Computed values

When InGaS3 (Cmc21) (gap: G0W0, wavelength: 589, thickness: 500) is calculated with G₀W₀@r2SCAN, the calculated G0W0 band gap used for the scissor correction of the spectrum is 3.02 eV. Measurements on InGaS3 (P61) find a band gap of 2.73 eV (imaging spectroscopic ellipsometry).
We ran G₀W₀@r2SCAN on CdGaAlS<sub>4</sub> (I-4, no. 82) (gap: G0W0, wavelength: 589, thickness: 500) and found that its calculated G0W0 band gap used for the scissor correction of the spectrum is 4.06 eV.